DFT results

With revTPSS, we obtain for Cu4SSeTe2 (No. 156) (remark: doubtful: it includes the strain energy of another functional's geometry) a formation energy of 0.06 eV/atom.

As measured, unstrained PbSe (Fm-3m) has a volume of 28.71 Å³/atom (diffraction). Calculations on rock salt lead selenide ((110) biaxial strain, ε = -2.4%) with PET-OMAD-S (machine-learned potential) yield a volume per atom of 27.7 Å3/atom.

Calculations on TiWGeSi3 (C2) with MS0 yield an electronic density of states near the Fermi level (within about 0.2 eV) of 0.325 states/eV per atom.

With r2SCAN, we obtain for Mg5SSe4 (I4/mmm) (+1.5% biaxial strain in the (001) plane) a lowest optical phonon frequency at Γ (imaginary shown as negative) of 69.84 cm⁻¹, a relative permittivity ε_r (electronic contribution, averaged over directions) of 5.577, a n_∞ (orientational average) of 2.362 and a birefringence (n_e − n_o) of -0.017.

Calculations on VTaNbC3 (No. 164) with HSE06 yield a single-crystal elastic constant C33 of 606.4 GPa, a single-crystal elastic constant C44 of 264.2 GPa, a Poisson's ratio (Hill) of 0.217, a longitudinal wave velocity of the polycrystalline aggregate of 8.165 km/s, a transverse wave speed c_T in a polycrystalline solid of 4.910 km/s and a Debye temperature derived from elastic moduli of 743.6 K.

With PET-OMat-S (machine-learned potential), we obtain for Ca2Au3Ga (Cm) a volume per atom of 22.4 Å3/atom.

With revTPSS, we obtain for Zr2RuHg (No. 123) (at the lattice parameters of Zr2RuZn) an electronic density of states near the Fermi level (within about 0.2 eV) of 0.704 states/eV per atom and a mean Fermi speed of 3.642 10⁵ m/s.

Calculations on AuIn2Sn2Sb (No. 166) with HSE06 (remark: doubtful: it includes the strain energy of another functional's geometry) yield a formation energy of 0.00 eV/atom.